Simulation summary

EAM (force field) run on CoPd4Ni2Cu (P4mm), +2% biaxial strain in the (001) plane finished: volume per atom = 13.3 Å^3/atom
r²SCAN run on tetragonal Sc₄ZrN₅ (I4/m), under biaxial strain of -0.5% in the (100) plane finished: c lattice constant = 4.488 Å, crystal density = 4.968 g/cc, mean nearest-neighbour distance = 2.238 Å, shortest N nearest-neighbour distance = 2.235 Å, maximum first-shell N–neighbour separation r_max = 2.272 Å, lattice strain perpendicular to the (100) planes = 0.244 %
PBEsol+D3(BJ) run on BeCd4Se5 (I-4) finished: formation enthalpy = -0.52 eV atom⁻¹
PBEsol run on tetragonal LaRu₁₂ (I4/mmm), at the lattice parameters of LaFe₁₂ finished: electronic DOS in a window of about ±0.4 eV centered on the Fermi energy = 0.973 states/eV per atom
PBEsol+SOC run on hexagonal CaAg₂ (P6/mmm) finished: electronic DOS in a window of about ±0.2 eV centered on the Fermi energy = 0.369 states/eV per atom, mean magnitude of the group velocity on the Fermi surface = 8.212 10⁵ m/s
HSE06 run on MgScSn6 (P4/mmm) (remark: doubtful) finished: electronic DOS in a window of about ±0.2 eV centered on the Fermi energy = 0.363 states/eV per atom
WC run on Sc4O3 (I4/mmm) finished: formation enthalpy = -2.74 eV atom⁻¹
PBEsol run on orthorhombic ordered In₀.₄Al₀.₆As₀.₆Sb₀.₄ (Imm2) finished: reciprocal of the direction-averaged inverse hole effective mass = 0.101 mₑ, GH = 28.91 GPa, Young's modulus E in the Hill approximation = 74.33 GPa, Hill-averaged Poisson ratio = 0.285, Vickers hardness (empirical model) = 4.366 GPa
r²SCAN run on Ta2WN3 (P3), -3% biaxial strain in the (0001) plane finished: lattice strain perpendicular to the (0001) planes = 2.131 %
SCAN+rVV10 run on Cu10AlIn (P-62m) finished: electronic DOS in a window of about ±0.4 eV centered on the Fermi energy = 0.265 states/eV per atom
PET-OMat-S (machine-learned potential) run on Be2AsN3 (Cmc21) finished: GH = 150.2 GPa, Young's modulus E in the Hill approximation = 354.9 GPa, Hill-averaged Poisson ratio = 0.182, longitudinal sound velocity vl (polycrystalline) = 9.543 km/s, transverse sound velocity vt of the polycrystalline aggregate = 5.952 km/s, Debye temperature from elastic constants = 945.3 K
PBEsol run on trigonal ordered Sr₀.₅Ca₀.₅AuGa (P3̄m1), -3% [0001] uniaxial strain finished: total energy per atom referenced to zero strain = 3.011 meV atom⁻¹, uniaxial tensile stress (negative in compression) = -1.599 GPa
SevenNet-0+D3(BJ) (machine-learned potential) run on triclinic C₈H₁₀INO (P1̄) finished: lowest q = 0 optical phonon frequency ν_opt (minus sign if imaginary) = 38.98 1/cm
MACE-MPA-0 (machine-learned potential) run on hexagonal V₅Ni (P6₃/mmc), +5.4% [11̄00]/[0001] shear strain finished: total energy per atom referenced to zero strain = 5.269 meV atom⁻¹, shear stress = 2.393 GPa
PBEsol run on Li2YbLuF8 (I-4) finished: a = 5.109 Å, c lattice constant = 10.45 Å, crystal density = 6.260 g/cc, mean nearest-neighbour distance = 1.938 Å
r²SCAN run on tetragonal Sr₂RuZnO₆ (I4/m) finished: volume per atom = 12.2 Å^3/atom
rVV10 run on rhombohedral Bi₄Te₂S (R3̄m), at the lattice parameters of Sb₄Te₂S finished: incompressibility = 53 GPa
r²SCAN run on Ca4PbSeI2 (P2/m) finished: formation enthalpy = -1.51 eV atom⁻¹
r²SCAN run on monoclinic ordered Ba₀.₅Sr₂.₅Au₂Zn₂As₄ (C2/m), under 1 GPa pressure finished: volume per atom = 24.0 Å^3/atom
PET-OMat-S (machine-learned potential) run on monoclinic Nb₂TaW₆ (C2/m) finished: GH = 92.27 GPa, Young's modulus E in the Hill approximation = 246.8 GPa, Hill-averaged Poisson ratio = 0.338, longitudinal sound velocity vl (polycrystalline) = 4.823 km/s, transverse sound velocity vt of the polycrystalline aggregate = 2.388 km/s, Debye temperature from elastic constants = 311.9 K
PET-OMAD-S+D3(BJ) (machine-learned potential) run on monoclinic Li₂ZnSiSe₂Te₂ (C2) finished: GH = 14.00 GPa, Young's modulus E in the Hill approximation = 37.55 GPa, Hill-averaged Poisson ratio = 0.341, longitudinal sound velocity vl (polycrystalline) = 3.564 km/s, transverse sound velocity vt of the polycrystalline aggregate = 1.749 km/s, Debye temperature from elastic constants = 203.8 K
r²SCAN run on monoclinic CaFeOTe (P2₁/m), under biaxial strain of +1% in the (001) plane finished: volume per atom = 20.9 Å^3/atom
LDA run on tetragonal cesium tetrafluoroaurate (P4/mmm) finished: volume per atom = 18.4 Å^3/atom
r²SCAN run on NiAs-type magnesium telluride, -1% [112̄0] uniaxial strain finished: effective mass of electrons = 0.29 mₑ
PBEsol run on rhombohedral BaCaSbBr (R3̄m) finished: volume per atom = 37.1 Å^3/atom
HSE06 run on tetragonal Hf₂TaTiCr₈ (P4̄m2) finished: formation enthalpy = 0.64 eV atom⁻¹
SevenNet-l3i5 (machine-learned potential) run on Pt8Ag (I4/mmm) finished: formation enthalpy = 0.02 eV atom⁻¹
r²SCAN run on monoclinic IrNiCu₂Ag₃ (Cm) finished: computed band gap Eg = 0.00 eV
SOGGA11 run on monoclinic Ta₅Cu (C2/m) (remark: doubtful: it includes the strain energy of another functional's geometry) finished: formation enthalpy = 0.17 eV atom⁻¹
LDA run on hexagonal Ir₂Si (P6̄2m) (remark: doubtful: it includes the strain energy of another functional's geometry) finished: formation enthalpy = -0.35 eV atom⁻¹
PBEsol+SOC run on tetragonal SmMn₂Ge₂ (I4/mmm) finished: magnetic moment = 1.90 μB per atom [experimental value: saturation moment per atom 0.68 μB (powder, 1.5 K, magnetisation to 7 T)]
r²SCAN run on rhombohedral CuScSeTe (R3m), -4.5% [112̄0] uniaxial strain finished: ⟨ε⊥⟩ = 1.742 %